| crystal | symmetry | case | functional | result | lab value |
|---|---|---|---|---|---|
| Co$_2$NiAl$_6$ | P-3m1 | - | PET-OMat-S (machine-learned potential) | enthalpy of formation -0.35 eV/atom | - |
| GaAlAsSb | Pmm2 | +1% strain applied along the [100] axis | DFT-PBE | calculated minimum direct band gap 0.229 eV | - |
| TaNb$_3$N$_4$ | C2/m | at 5 gigapascals | DFT-PBEsol | density of electronic states g(E) within roughly 0.2 eV on either side of the Fermi level 0.419 states/eV per atom | - |
| cuprite-type argentous oxide | - | - | DFT-r2SCAN | mean atomic volume 17.9 Å³/atom | volume = 17.98 Å³/atom (diffraction) |